DFT results

Compound; Symmetry; Theory; Result; measured
PH2Cl; #4; r2SCAN+D4; volume per atom 17.0 Å3/atom; -
Ti6Co8Ni8Si7; #225; r²SCAN; magnetic moment 0.00 μB per atom; -
ScIr3; #194; GGA-PBE; compression modulus 238 GPa; -
NaBe2BO3F2; #146; HSE; computed energy band gap 8.57 eV; -
Li2CuO2; Immm; r²SCAN; "crystal density 3.75 g/cm^3; crystal binding energy relative to isolated atoms 4.10 eV/atom"; density 3.68 g/cm³ (single crystal, X-ray diffraction)
Ba2Ge5S12; #1; HSEsol; formation energy per atom -0.82 eV/atom; -
Sc2RuAl; #123; GGA-PBE; "crystal density 5.01 g/cm^3; crystal binding energy relative to isolated atoms 5.18 eV/atom; DOS at the Fermi level 0.42 per eV per atom"; -
Cs3Sr2CaBi3; #59; r2SCAN+rVV10; magnetic moment 0.00 μB per atom; -
Au3NbTe4; #164; HSE; computed energy band gap 0.00 eV; -
SbI3Br2Cl6; #2; HSE; computed E_g (direct) 1.84 eV; -
Ag2BaGeSe4; I222; r2SCAN+rVV10; "elastic shear modulus 16 GPa; elastic modulus 43 GPa"; -
Mg3SiS4Br2; I41/amd; r²SCAN; formation energy per atom -1.03 eV/atom; -
CsHfF5; #83; r²SCAN; "crystal density 4.45 g/cm^3; decomposition energy ΔE_d (compound minus competing phases) 66 meV/atom; crystal binding energy relative to isolated atoms 5.44 eV/atom"; -
Zn2Sc2(CN2)5; #12; GGA-PBE; volume per atom 12.6 Å3/atom; -
LiFe2F6; #5; r²SCAN; magnetic moment 0.33 μB per atom; -
CaYCdIn; #216; r²SCAN; formation energy per atom -0.51 eV/atom; -
PbCdOF2; #156; r²SCAN; magnetic moment 0.00 μB per atom; -
Na3Fe4O7; #1; r2SCAN+U; formation energy per atom -1.70 eV/atom; -
CsAlGeO4; #159; GGA-PBE; magnetic moment 0.00 μB per atom; -
CaBeO2; Pna21; DD-r2SCANH; lowest direct band-to-band transition energy minus band gap in DD-r2SCANH 0.00 eV; -
Ra2MgS3; #62; r2SCANh; magnetic moment 0.00 μB per atom; -
La3Mg; #221; GGA-PBE; volume per atom 33.7 Å3/atom; -
MgAu4; #87; GGA-PBE; compression modulus 119 GPa; -
HoAu3; P21/m; GGA-PBE; volume per atom 20.0 Å3/atom; HoAu3 (Pmmn): volume 19.13 Å³/atom (diffraction)